Simulation summary

Calculations on Sn3Ge2 (Imma) with GFN1-xTB (tight binding) yield a shear sound speed (polycrystalline) of 1.776 km/s and a θD^el of 193.0 K.
With r2SCAN, we obtain for NiCu₃Al (Cm) a DOS within ~0.4 eV of EF of 0.530 states/eV per atom, a spin polarisation of the electronic states near the Fermi level of -27.65 % and a maximum spin magnetic moment on a single atom of 0.409 μ_B.
Calculations on CeSiO₄ (I4₁/amd) with r2SCAN yield an E_form of -3.39 eV atom⁻¹. In experiments on it, the formation enthalpy is -1972 kJ/mol (powder, 298 K, oxide melt solution calorimetry).
Calculations on La2GaAl7 (P4mm) with PBEsol yield a DOS within ~0.4 eV of EF of 0.475 states/eV per atom.